First-principles data

r2SCAN+rVV10 run on Pb4Bi2S7 (R-3m) finished: vertical distance between the top and bottom atoms of a layer = 20.43 angstrom, relaxation strain of the exfoliated layer = -0.2 %, interlayer distance in the bulk crystal = 23.09 angstrom, shortest interlayer contact distance d_min = 3.60 angstrom
r2SCAN run on (10-10)-oriented CN2O2Yb2 surface (P-3m1), top layer half a layer of CN2, then YbO finished: surface relaxation Δz of the outer C atoms (relative to the slab center, outward positive) = -0.25 angstrom
HSE06 run on cubic O3Y2, O_i-O_i associate finished: binding energy for O_i^+1 + O_i^+1 ⇌ (O_i–O_i)^+2 (positive if bound) = -0.21 eV, binding energy for O_i^0 + O_i^+1 ⇌ (O_i–O_i)^+1 (positive if bound) = 0.19 eV, binding energy for O_i^0 + O_i^0 ⇌ (O_i–O_i)^0 (positive if bound) = 0.09 eV, binding energy for O_i^-2 + O_i^0 ⇌ (O_i–O_i)^-2 (positive if bound) = 0.35 eV
r2SCAN run on (111)-oriented B4Ca2Ir5 surface (Fmmm), top layer Ca, then B finished: work function Φ = 3.33 eV
r2SCAN+rVV10 run on SeTa2 (P4/nmm) finished: relaxation strain of the exfoliated layer = 0.0 %, interlayer distance in the bulk crystal = 9.98 angstrom, shortest interlayer contact distance d_min = 3.66 angstrom
r2SCAN with HSE06 band edges run on AlLa2O6Sc (P21/c), La_Sc defect (remark: further charges may be stable) finished: ZPL energy for electron capture by the +1 charge state = 5.11 eV, Franck–Condon shift for electron capture at charge +1 = 1.36 eV, avg. phonon energy (e⁻ capture at q = +1) = 63 meV, S (Huang–Rhys, lower bound) for e⁻ capture at q = +1 = 21.4, classical barrier height Eb for radiationless electron capture at defect charge +1 = 2.60 eV, photoluminescence peak energy for radiative recombination of a conduction-band electron with the defect in charge state +1 = 3.75 eV
HSE06 run on BaSc2Te4 (Pnma), N on Te's site, site 4c at 0.09 0.25 0.57 finished: acceptor ionization energy (-1/0) = 0.02 eV, Ec − ε(-1/0) = 1.02 eV
r2SCAN run on (010)-oriented Ca5Si4 surface (C2/m), top layer Ca5Si4, then Ca5Si4 finished: surface relaxation Δz of the outer Si atoms (relative to the slab center, outward positive) = -0.16 angstrom
r2SCAN with HSE06 band edges run on Ge3Mg2O8 (C2/m), H_i defect, under the most favorable growth conditions for the defect (remark: further charges may be stable) finished: energy of defect formation with the Fermi level at the gap centre = 0.15 eV
r2SCAN with HSE06 band edges run on Dy2ZnS4 (Pnma), S on Zn's site (remark: 4f levels left out) finished: ε(+1/+2) − Ev = 0.74 eV, Ec − ε(+1/+2) = 2.58 eV, ε(0/+1) − Ev = 0.95 eV, donor ionization energy (0/+1) = 2.37 eV, acceptor ionization energy (-1/0) = 1.21 eV, Ec − ε(-1/0) = 2.11 eV
HSE06 run on (001)-oriented Al2O9V4 surface (C2/c), top layer V, then 3 O, from the bulk band edges finished: ionization potential (IP) = 4.65 eV
r2SCAN+rVV10 run on Bi2MnTe4 (R-3m) finished: V/N = 31.9 Å³ per atom; vs expt.: volume 31.69 Å³/atom (diffraction)
HSE06 run on Ag2CdZn3Ga2S8 (P1), F on S's site, site 1a at 0.85 0.82 0.74 finished: ε(-1/+1) − Ev = 2.19 eV, Ec − ε(-1/+1) = 0.47 eV
r2SCAN run on (11-1)-oriented Ge2O6Ti surface (C2/c), top layer O, then Ge, from the bulk band edges finished: ionization potential (IP) = 8.53 eV
r2SCAN+rVV10 run on BiClPo (P3m1) finished: V/N = 33.6 Å³ per atom
r2SCAN with HSE06 band edges run on B3O9RbZn4 (P2/c), F_O defect, 4g position, fractional coordinates 0.04, 0.25, 0.89, growth environment where the defect forms most readily (remark: further charges may be stable) finished: formation energy E_f of the defect with charge +1 for a Fermi level at the top of the valence band = -1.94 eV, formation energy E_f of the defect with charge -1 for a Fermi level at the top of the valence band = 5.74 eV